CuCoBr4 (space group P-42c) by r2SCAN+rVV10 (remark: the magnetic order is undecided) -> largest site-resolved magnetic moment 2.61 μ_B, spontaneous magnetization 0.00 T, energy advantage of parallel spin alignment over the best alternative arrangement -3 meV per magnetic atom
rhombohedral Sc3CrO6 (space group R-3, #148) by r2SCAN+U (remark: the magnetic order is undecided) -> largest site-resolved magnetic moment 2.46 μ_B, spontaneous magnetization 0.31 T, energy advantage of parallel spin alignment over the best alternative arrangement 0.0 meV per magnetic atom
trigonal HfZrCu2P2 (space group P-3m1, #164) by r2SCAN -> mean atomic volume 14.9 Å3/atom
trigonal Ca3PtI4 (space group P-3m1, #164) by HSE06 -> calculated E_gap 1.98 eV
orthorhombic BiReO4(TeO3) (space group Pmn2_1, #31) by r2SCAN -> ΔEf -1.44 eV per atom
tetragonal K2BaTa2O7 (space group I4mm, #107) by r2SCAN -> ΔEf -2.96 eV per atom
tetragonal CoGeWO6 (space group P4_2nm, #102) by r2SCAN+U -> minimum of the donor d character at the valence band edge and the acceptor d character at the conduction band edge 57 %
Na2CoO3 (space group Cmme) by r2SCAN -> ΔEf -1.40 eV per atom
CaBrCl (space group Pnma) by r2SCAN+rVV10 -> mean atomic volume 24.1 Å3/atom
hexagonal Rb2S (space group P-62m, #189) by r2SCAN+rVV10 -> mean atomic volume 34.0 Å3/atom; vs measured: Rb2S (Fm-3m): volume = 37.31 Å³/atom (diffraction)
orthorhombic Rb2PdO2 (space group Immm, #71) by PBE -> theoretical density 5.49 g/cm3, formation energy ΔEcp relative to the most competing phases -5 meV per atom, E_coh 3.24 eV per atom
MnFe2N3 (space group Cmc21) by r2SCAN -> ΔEf -0.22 eV per atom